DFT results

formula	symmetry	system	functional	result	observed
orthorhombic lithium molybdate (Li₂MoO₄)	Pmn2₁, #31	-	r2SCAN+rVV10	density 3.18 g/cm³; cohesive energy 5.24 eV/atom	Li2MoO4 (R-3): density 3.03 g/cm³ (single crystal)
LiNbO3-type magnesium metasilicate	-	-	r2SCAN	density 3.99 g/cm³; energy above competing phases 217 meV/atom; cohesive energy 5.83 eV/atom	MgSiO3 (enstatite (orthopyroxene), Pbca): density 3204 kg/m³ (290 K)
tetragonal Na₂CuSbS₄	I4̄2m, #121	-	r2SCAN	static dielectric constant 17.1	-
monoclinic PbSnI₄	P2₁/m, #11	-	r2SCAN	hole mass in the heaviest direction 4.70 mₑ; holes' distance to the next band at their edge 0.04 eV; electrons' least distance to the next band, among the states near their edge 0.00 eV; holes' least distance to the next band, among the states near their edge 0.00 eV; distance from the electrons' edge to the other spin's 0.00 eV; distance from the holes' edge to the other spin's 0.00 eV	-
beta-indium monoselenide	-	-	vdW-DF3-opt2	volume 29.7 Å³/atom	-
Ca2NiFeO6	R-3	-	derived from r2SCAN+U and from harmonic phonons (PBEsol)	harmonic heat capacity per volume at 298 K by PBEsol 3.22 MJ/(m³·K)	-
orthorhombic Cs₂Se₃S₂	Cmc2₁, #36	-	G0W0 with spin-orbit coupling	theoretical band gap 2.20 eV	-
thenardite (sodium sulfate)	Fddd, #70	-	r2SCAN	share of the lattice thermal conductivity that is tunnelling between modes at 300 K by the Boltzmann equation in r2SCAN 25 %; ratio of the lattice thermal conductivity in r2SCAN at 300 K in the best direction to that in the worst 1.3; lattice thermal conductivity in r2SCAN at 300 K in the worst direction 1.59 W/(m K); mean width of the phonons, as a share of their frequency, in r2SCAN at 300 K 5.0 %; lattice thermal conductivity in its best direction at 300 K by the Boltzmann equation in r2SCAN 2.14 W/(m K); free path beyond which half of the heat is carried at 300 K by the Boltzmann equation in r2SCAN 6.7 nm	-
PHF2	P21/m	-	r2SCAN+rVV10	density 2.01 g/cm³; energy above competing phases 221 meV/atom; cohesive energy 3.46 eV/atom	-
irarsite (IrAsS)	P2₁3, #198	temperature: 300	r2SCAN	lattice thermal conductivity in its best direction at 300 K by the Boltzmann equation in r2SCAN 35.59 W/(m K); lattice thermal conductivity in its worst direction at 300 K by the Boltzmann equation in r2SCAN 35.59 W/(m K); ratio of the best direction's lattice thermal conductivity to the worst's at 300 K by the Boltzmann equation in r2SCAN 1.00; mean lattice thermal conductivity with one isotope of each element at 300 K by the Boltzmann equation in r2SCAN 35.94 W/(m K); mean width of the phonons, as a share of their frequency, at 300 K by the Boltzmann equation in r2SCAN 0.2 %; free path beyond which half of the heat is carried at 300 K by the Boltzmann equation in r2SCAN 204.4 nm	-
trigonal SiAsH	P3m1, #156	-	PBEsol	density 2.96 g/cm³	-
RbRh2As2	I4/mmm	-	r2SCAN+rVV10	width of the hyperbolic range of photon energy 0.07 eV; chroma C* 5; lightness L* 69; redness a* -4; yellowness b* -3; least plasma energy over polarisations 1.50 eV	-
rhombohedral Pb₅Ti₆O₁₅(SeO₃)₂	R3̄m, #166	-	HSE06	theoretical band gap 2.96 eV	-
monoclinic antimony oxychloride (SbOCl)	C2/m, #12	-	r2SCAN	formation energy -1.28 eV/atom	SbOCl (monoclinic, P21/c): formation enthalpy -374 kJ/mol
SnBrF	Cmcm	-	optB86b-vdW	volume 25.2 Å³/atom	-
monoclinic V₂Mo₂O₁₁	C2/m, #12	-	r2SCAN, of the electrons alone, at long wavelengths	birefringence 0.676; refractive index 2.462	-
hexagonal KSnSb	P6₃mc, #186	-	r2SCAN+rVV10	density-of-states mass of the electrons 1.00 mₑ; electron mass in the lightest direction 0.22 mₑ; electron mass in the heaviest direction 0.50 mₑ; electrons' distance to the next band at their edge 0.71 eV; density-of-states mass of the holes 0.90 mₑ; hole mass in the lightest direction 0.14 mₑ	-
tetragonal BaCu₂O₄	I4₁/a, #88	-	r2SCAN, of the electrons alone, at long wavelengths	refractive index 2.870; birefringence 0.753	-
tetragonal Zr₂SiSb₃	P4̄m2, #115	-	phonons alone in r2SCAN, at 300 K	mean free path of electrons at 300 K in r2SCAN 9.9 nm	-
LiNiH2	P4/mmm	-	phonons alone in r2SCAN, at 300 K	mean free path of electrons at 300 K in r2SCAN 23.0 nm	-
hexagonal Re₃B₄C	P6̄m2, #187	-	time-dependent LDA	main peak of electron energy loss by TDDFT 28.6 eV	-
monoclinic Hg₂Sb₄O₅Br₄	C2/c, #15	-	r2SCAN with independent particles and HSE06's gap, at 589 nm	birefringence at 589 nm, if that lies below the direct gap 0.371; refractive index at 589 nm, if that lies below the direct gap 2.31	-
GaS	C2/m	-	r2SCAN+rVV10	volume 21.4 Å³/atom	GaS (P63/mmc): volume 21.57 Å³/atom (diffraction)
trigonal TiReTc	P3̄m1, #164	-	r2SCAN, from the optical spectrum	plasma energy of the free electrons 4.98 eV	-
cubic LiGa₃	Pm3̄m, #221	-	PBEsol	logarithmic mean energy of the phonons that couple 12.8 meV; London penetration depth without defects 25 nm; coherence length without defects 337 nm; spread of the superconducting gap over the Fermi surface 20 %; product of λ and the phonons' mean square energy 181 meV²	-
orthorhombic Cs₂MgCl₄	Pnma, #62	-	r2SCAN+rVV10	volume 33.2 Å³/atom	volume 34.72 Å³/atom (diffraction)
rhombohedral magnesium hafnate (MgHfO₃)	R3c, #161	-	LDA	formation energy -3.49 eV/atom	-
orthorhombic Be₂Al₂Te₅	Imm2, #44	-	r2SCAN	volume 27.9 Å³/atom	-
rhombohedral InGaS₃	R3m, #160	orbitals: Ga In S	r2SCAN+rVV10	share of S p at the bottom of a free layer's empty states 18 %	-
monoclinic Na₂Ge₃P₃	C2/m, #12	-	Boltzmann equation in r2SCAN	mean lattice thermal conductivity at 300 K by the Boltzmann equation in r2SCAN 1.62 W/(m K)	-
BiNbSe2	P-6m2	wavelength: 633, thickness: 10	r2SCAN+rVV10	chroma C* 7; share of sunlight that a flat surface absorbs 47 %; share of daylight that a film 10 nm thick passes 38 %; width of the hyperbolic range of photon energy 0.51 eV	-
hexagonal Li₂SrCd₃	P6/mmm, #191	-	r2SCAN	density 5.12 g/cm³; energy above competing phases 33 meV/atom; cohesive energy 1.62 eV/atom; states at Fermi level 0.61 per eV per atom	-